Computed values

DFT (PBEsol) run on ordered Sn0.5Ge0.5Sb2Se2Te2, isolated sheet finished: formation enthalpy = -0.16 eV per atom
DFT (PBE) run on L10 NiFe in P4/mmm, +1.5% biaxial strain in the (001) plane finished: D(E) averaged from about 0.2 eV below to about 0.2 eV above E_F = 0.632 states/eV per atom, average v_F = 4.640 10⁵ m/s, spin polarisation near the Fermi level = -45.26 %, max. atomic spin moment m_s = 2.658 μB [observed: unstrained NiFe (alloy, Fm-3m): ordered moment = 2.6 μB (for Fe, neutron diffuse scattering)]
PBE+rVV10L run on Pt5SiTl in P4/mmm, no. 123 finished: D(E) averaged from about 0.2 eV below to about 0.2 eV above E_F = 0.460 states/eV per atom
DFT (PBE) run on Bi2LaNd in R-3m, no. 166, -1.5% biaxial strain in the (0001) plane (remark: doubtful) finished: D(E) averaged from about 0.2 eV below to about 0.2 eV above E_F = 0.747 states/eV per atom, spin polarisation near the Fermi level = 64.29 %
GW (G0W0 from PBEsol) run on GeSi2 in Imma, no. 74, at 4.5 GPa finished: theoretical minimum direct band gap = 1.352 eV
DFT (PBEsol) run on Sn3GeSi2N8 in Pm, +2.4% biaxial strain in the (001) plane finished: distance from Sn to its farthest first-shell neighbor = 2.120 Å, strain component in the direction normal to (001) = -1.848 %
PET-OMAD-S (machine-learned potential) run on lanthanum oxyselenide (La2O2Se) in P-3m1, no. 164, -0.5% biaxial strain in the (10-10) plane finished: average volume per atom = 20.2 A^3/atom [observed: unstrained La2O2Se (P-3m1): volume = 20.44 Å³/atom (diffraction)]
PET-MAD-S 1.6 (machine-learned potential) run on Cd2SnTe3 in I4/mmm, no. 139 finished: bulk elastic modulus = 46 GPa
DFT (PBE) run on AgInO in Cmme, no. 67 (remark: doubtful: it relaxed to a cell whose proportions differ from the given one's by over 8%) finished: formation enthalpy = -0.32 eV per atom
r²SCAN+rVV10 run on W2Mo2Te5SSe2 in Cm, -1.2% biaxial strain in the (100) plane finished: directional harmonic mean hole mass ⟨1/m_h*⟩⁻¹ = 1.709 m_e, energy relative to the unstrained structure = 3.987 meV/atom, mean in-plane stress σ_∥ (positive = tensile) = -2.303 GPa
DFT (PBE) run on Al2MnTe4 in Fmm2, no. 42, -2.4% biaxial strain in the (001) plane, other dimensions held finished: magnetic moment = 0.00 μB per atom
GW (G0W0 from PBEsol) run on ScGaAl2S6 in R3 finished: theoretical minimum direct band gap = 2.901 eV
r²SCAN+D3(BJ) run on MgSnSeTe in P-6m2 finished: D(E) averaged from about 0.2 eV below to about 0.2 eV above E_F = 0.510 states/eV per atom
DFT (LDA) run on CoMnPtRu in P4mm, no. 99 (remark: not the ground state) finished: magnetic moment = 1.11 μB per atom
DFT (PBE) run on ZnSnBr6, sheet finished: EA = 5.18 eV
optB88-vdW run on ordered Si1.5Sn0.25Ge0.25C in P1, no. 1 finished: theoretical VBM–CBM gap = 0.00 eV
DFT (PBE) run on Sb2SnTe4, isolated sheet, -1.5% biaxial strain in its plane finished: energy relative to the unstrained structure = 3.351 meV/atom, mean in-plane 2D stress (positive = tensile) = -1.564 N/m
MACE-MPA-0+D3(BJ) (machine-learned potential) run on H2SeO4 in P212121, +1% uniaxial strain along [010] finished: average volume per atom = 12.2 A^3/atom [observed: unstrained H2SeO4 (P212121): volume = 11.54 Å³/atom (diffraction)]
DFT (r2SCAN) run on Ba2CaO9Ti3 in P-3m1, no. 164 finished: theoretical minimum direct band gap = 2.402 eV
PET-MAD-S 1.6 (machine-learned potential) run on LiAuTe in P63/mmc finished: lowest zone-center optical phonon frequency (negative if imaginary) = -88.37 cm-1
PBE+D3(BJ) run on Bi3GaIn2 in C222, no. 21 finished: theoretical VBM–CBM gap = 0.00 eV
DFT (PBEsol) run on Na4PdPt in R-3m, no. 166 finished: bulk elastic modulus = 22 GPa
SevenNet-0 (machine-learned potential) run on N8VW7 in P3m1, no. 156 (remark: without LO-TO splitting) finished: highest phonon wavenumber at q = 0 (without LO–TO splitting) = 862 cm-1
TPSS run on Al2C4Mo3Ti3 in P3m1, no. 156 finished: D(E) averaged from about 0.4 eV below to about 0.4 eV above E_F = 0.487 states/eV per atom